| Compound | Symmetry | System | Functional | Remark | Result | experimental value |
|---|---|---|---|---|---|---|
| rhombohedral Ag1 Bi1 Se2 | R3m, #160 | - | r²SCAN+D3(BJ) | - | volume per atom 29.8 Å³/atom | Ag1 Bi1 Se2 (R-3m): volume = 24.77 Å³/atom (diffraction) |
| tetragonal Al1 Ga1 Ni3 Ta1 | P4mm, #99 | - | MS-PBEl | - | formation enthalpy -0.44 eV atom⁻¹ | - |
| monoclinic C3 Mo4 Ta2 | C2/m, #12 | - | BEEF-vdW | - | calculated VBM–CBM gap 0.00 eV | - |
| trigonal H6 Mg1 Pb1 Sr1 | P3m1, #156 | +3.6% shear strain between [0001] and [1-100] | optB86b-vdW | - | median optical excitation energy 4.314 eV | - |
| orthorhombic Ag2 Pd1 Sr1 | Cmcm, #63 | - | DFT-PBEsol | - | formation enthalpy -0.29 eV atom⁻¹ | - |
| monoclinic Br2 Nb1 S1 | C2, #5 | - | HSE06+D3 | - | volume per atom 26.8 Å³/atom | - |
| tetragonal In1 Na1 Se2 | I-42d, #122 | - | hybrid DFT (HSE06) | - | calculated VBM–CBM gap 2.43 eV | - |
| monoclinic C21H12OS2 | P2/c, #13 | - | HSE06+D3(BJ) | - | calculated VBM–CBM gap 1.64 eV | - |
| Zn6SSeTe4 | Cm | - | DFT (LDA) | doubtful: it includes the strain energy of another functional's geometry | formation enthalpy -0.36 eV atom⁻¹ | - |
| high-pressure clinoenstatite (MgSiO3) | C2/c | - | hybrid DFT (HSE06) | - | calculated lowest direct band-gap energy E_dir 6.790 eV | MgSiO3 (enstatite, Pbca): band gap = 8.8 eV (300 K, normal-incidence specular reflectance) |
| orthorhombic Cd4 O1 S3 | Pmn2_1, #31 | - | SevenNet-l3i5 (machine-learned potential) | - | wavenumber of the lowest-lying optical phonon at the Brillouin zone centre (negative if imaginary) 43.17 1/cm | - |
| InGa2Al3N6 | P3m1 | -2.25% biaxial strain in the (0001) plane, other dimensions held | DFT-PBEsol | - | wavenumber of the lowest-lying optical phonon at the Brillouin zone centre (negative if imaginary) 66.74 1/cm | - |
| As2Sb2Se3Te3 | Pm | - | r²SCAN+rVV10 | - | mean density of states in a window of roughly ±0.2 eV centred on EF 0.120 states/eV per atom | - |
| rhombohedral In1 Mo1 N2 | R-3m, #166 | - | RPA@r²SCAN | - | formation enthalpy 0.17 eV atom⁻¹ | - |
| tetragonal Co3 W1 | P4/mmm, #123 | - | DFT (LDA) | - | magnetization M 0.81 μB per atom | - |
| hexagonal C2 Ti2 V1 | P6_3/mmc, #194 | - | MACE-MPA-0 (machine-learned potential) | - | volume per atom 11.8 Å³/atom | - |